Simulation summary

Ce2O2S (space group P-3m1), (11-20) surface, 7.8 Å film
functional: PET-OMat-S (machine-learned potential)
surface energy: 0.85 J/m²

tetragonal SrHfO3 (space group I4/mcm), Sc substituting for Sr, 1 in 6
functional: HISS
net spin moment of the cell: 1 μB
largest spin moment on one atom: 0.751 μB

Al₂LaPd₄ (space group I4/mmm, tetragonal)
functional: LDA
remark: doubtful: it includes the strain energy of another functional's geometry
energy of formation: -0.83 eV per atom

Au₃Ge₂ (0 1 0) surface (space group P-1, triclinic), 15.8 Å film
functional: HSE06
remark: doubtful: it includes the strain energy of another functional's geometry
surface energy: 0.55 J/m²

H₄I₂O₂V (space group C2/m, monoclinic)
functional: PBEsol+DMFT
largest lasting moment of a d shell in the paramagnet: 2.985 μB
largest instantaneous moment of a d shell: 3.067 μB

Co₂GeNi₂Si₃ (space group Pm, monoclinic), neutral Si monovacancy (next to 4 Co, 2 Ni and 2 Si), 32-atom cell, from the pure elements
functional: r2SCAN
defect formation energy: 3.20 eV

AlCuFeTi (1 1 0) surface (space group F-43m, cubic), 16.6 Å film
functional: r2SCAN
density of states within about 0.2 eV of the Fermi level: 0.782 states/eV per atom

Ag₂Cl₄Zn (space group I-4, tetragonal), neutral Ag monovacancy (site 1 of 2), 35-atom cell, from the pure elements
functional: SOGGA11
remark: doubtful: it includes the strain energy of another functional's geometry
defect formation energy: 0.44 eV

Ag₂Al₂S₃Se (space group C2, monoclinic)
functional: PET-OMat-S (machine-learned potential)
volume: 22.5 Å³ per atom

O₄SiSr₂ (0 1 0) surface (space group Fddd, orthorhombic), 7.6 Å film
functional: mTASK
ionization potential: 4.72 eV

rutile O₂Ti (space group P4₂/mnm, tetragonal)
functional: LDA+U
volume: 10.4 Å³ per atom
experiment: volume = 10.41 Å³/atom (diffraction)

AgAu₂ (0 0 1) surface (space group I4/mmm, tetragonal), 18.4 Å film
functional: r2SCAN
work function: 4.94 eV